[PBEsol] FeCo3PtNi3 (P-4m2): atomic volume = 11.2 Å3/atom
[PBEsol] LiSrP (P-62m): atomic volume = 21.7 Å3/atom
[r2SCAN] Al2NP (P-4m2), +2.4% biaxial strain in the (110) plane: atomic volume = 15.2 Å3/atom
[PBE] GaAlN2 (Cm), -1% biaxial strain in the (001) plane: atomic volume = 11.0 Å3/atom
[r2SCAN] Co4GeSi3 (P21): atomic volume = 11.7 Å3/atom
[PBEsol] Zn2PCl (P3m1): atomic volume = 21.9 Å3/atom
[r2SCAN+D3(BJ)] Nd2O2Se (P-3m1): atomic volume = 19.0 Å3/atom [expt.: volume 19.12 Å³/atom (diffraction)]
[SevenNet-l3i5 (machine-learned potential)] CoF2 (P42/mnm): atomic volume = 12.2 Å3/atom [expt.: volume 11.68 Å³/atom (diffraction)]
[LDA] body-centered cubic sodium: atomic volume = 34.8 Å3/atom [expt.: volume 37.98 Å³/atom (78 K, diffraction)]
[PBEsol] Zr3N2O3 (Cmc21): atomic volume = 14.2 Å3/atom
[PET-MAD-S 1.6 (machine-learned potential)] TaNbP2O10 (Pm): atomic volume = 12.2 Å3/atom
[SevenNet-l3i5 (machine-learned potential)] quartz-type gallium orthophosphate: atomic volume = 13.6 Å3/atom [expt.: volume 12.74 Å³/atom (293 K, diffraction)]